Simulation summary

r2SCAN meta-GGA gives ordered GaP0.5Sb0.5 in #156 an elastic modulus C44 of 33.46 GPa, a ν (Hill average) of 0.237, a Vickers hardness (empirical model) of 6.269 GPa, a vL (polycrystal) of 4.924 km s⁻¹, an isotropic aggregate VS of 2.890 km s⁻¹ and a Debye temperature (elastic) of 328.9 K.

r2SCAN meta-GGA predicts that LiVOsSn in F-43m has an elastic modulus C44 of 68.83 GPa, a ν (Hill average) of 0.345, a vL (polycrystal) of 4.947 km s⁻¹, an isotropic aggregate VS of 2.406 km s⁻¹ and a Debye temperature (elastic) of 327.8 K.

PET-OMat-S (machine-learned potential) predicts that Mg2ZrAg in #139 has an elastic modulus C44 of 43.01 GPa, a ν (Hill average) of 0.324, a vL (polycrystal) of 4.551 km s⁻¹, an isotropic aggregate VS of 2.324 km s⁻¹ and a Debye temperature (elastic) of 282.9 K.

SevenNet-l3i5 (machine-learned potential) gives AgCu2AsSe4 in I-42m (on the lattice of AgCu2SbSe4) an elastic modulus C44 of 13.14 GPa, a ν (Hill average) of 0.366, a vL (polycrystal) of 3.354 km s⁻¹, an isotropic aggregate VS of 1.540 km s⁻¹ and a Debye temperature (elastic) of 176.8 K.

optB88-vdW predicts that CuInTe2 (copper indium telluride) in #122 has an elastic modulus C44 of 23.35 GPa, a ν (Hill average) of 0.322, a vL (polycrystal) of 3.439 km s⁻¹, an isotropic aggregate VS of 1.764 km s⁻¹ and a Debye temperature (elastic) of 185.4 K. Experimentally, it has a Poisson's ratio of 0.313, a longitudinal speed of sound of 3.52 km/s (at room temperature, by ultrasonic pulse-echo, on a polycrystal), a transverse speed of sound of 1.85 km/s (at room temperature, by ultrasonic pulse-echo, on a polycrystal) and a Debye temperature of 195 K (chalcopyrite).

PET-OMat-S (machine-learned potential) gives Ba2Pt2Pd2Sb3 in #119 an elastic modulus C44 of 27.13 GPa, a ν (Hill average) of 0.353, a vL (polycrystal) of 3.462 km s⁻¹, an isotropic aggregate VS of 1.650 km s⁻¹ and a Debye temperature (elastic) of 186.2 K.

PET-OMAD-S (machine-learned potential) predicts that Ba2Ag4Sn3P in #115 has an elastic modulus C44 of 5.56 GPa, a ν (Hill average) of 0.412, a vL (polycrystal) of 3.193 km s⁻¹, an isotropic aggregate VS of 1.234 km s⁻¹ and a Debye temperature (elastic) of 143.1 K.

SevenNet-0+D3(BJ) (machine-learned potential) predicts that ScInGaAlO6 in #146 has an elastic modulus C44 of 66.65 GPa, a ν (Hill average) of 0.289, a vL (polycrystal) of 6.710 km s⁻¹, an isotropic aggregate VS of 3.655 km s⁻¹ and a Debye temperature (elastic) of 555.0 K.

PET-MAD-S 1.6 (machine-learned potential) gives CuIn3As2Se2 in #115 an elastic modulus C44 of 34.11 GPa, a ν (Hill average) of 0.313, a vL (polycrystal) of 3.987 km s⁻¹, an isotropic aggregate VS of 2.081 km s⁻¹ and a Debye temperature (elastic) of 232.7 K.

MACE-MPA-0 (machine-learned potential) gives NaNbTe2 in #187 an elastic modulus C44 of 22.27 GPa, a ν (Hill average) of 0.246, a vL (polycrystal) of 3.679 km s⁻¹, an isotropic aggregate VS of 2.136 km s⁻¹ and a Debye temperature (elastic) of 239.9 K.

MACE-MPA-0 (machine-learned potential) predicts that LaLuP2 in #166 has an elastic modulus C44 of 67.06 GPa, a ν (Hill average) of 0.228, a vL (polycrystal) of 4.934 km s⁻¹, an isotropic aggregate VS of 2.929 km s⁻¹ and a Debye temperature (elastic) of 334.1 K.

SevenNet-0 (machine-learned potential) predicts that Zr4Ru2NiGa in #166 has an elastic modulus C44 of 24.74 GPa, a ν (Hill average) of 0.419, a vL (polycrystal) of 4.555 km s⁻¹, an isotropic aggregate VS of 1.697 km s⁻¹ and a Debye temperature (elastic) of 219.4 K.